When Si4CSn3 [Pmm2, orthorhombic] is calculated with TM (remark: doubtful: it includes the strain energy of another functional's geometry), the ΔH_f is 0.35 eV per atom.
We ran MACE-MPA-0 (machine-learned potential) on MgAu4As2 [P4_2/mnm, tetragonal] and found that its ΔH_f is -0.01 eV per atom.
We ran PBEsol on SmIr3B [Pm-3m] and found that its ΔH_f is -0.39 eV per atom.
We ran r2SCAN on CrHfF6 [I4/mmm, tetragonal] (ferromagnetic) and found that its ΔH_f is -3.58 eV per atom.
When Pb4CuSe2Te3 [I4mm] is calculated with PET-OMat-S (machine-learned potential), the ΔH_f is -0.28 eV per atom.
When SiP4Se7 [P-3m1, trigonal] is calculated with r2SCAN+rVV10, the ΔH_f is 0.08 eV per atom.
We ran PET-OMat-S+D3(BJ) (machine-learned potential) on PbCd2ZnSe4 [P1] (P1 order with 54% unlike pairs) and found that its ΔH_f is -0.50 eV per atom.
When Mg3La3RuPd2 [P-62m, hexagonal] is calculated with HSE06 (remark: doubtful: it includes the strain energy of another functional's geometry), the ΔH_f is -0.57 eV per atom.
When 2H-TaS2 is calculated with r2SCAN+D3(BJ), the ΔH_f is -1.28 eV per atom. In experiments on it, the formation enthalpy is -354 kJ/mol (powder, Kubaschewski's thermochemical tables).
When MnRh2Cu6 [C2/m, monoclinic] is calculated with PBEsol, the ΔH_f is 0.01 eV per atom.
When Ge3Sn6C [R3m, rhombohedral] is calculated with PBEsol, the ΔH_f is 0.35 eV per atom.
We ran LDA on Ti4Ge2SnPb [P2/m, monoclinic] and found that its ΔH_f is -0.32 eV per atom.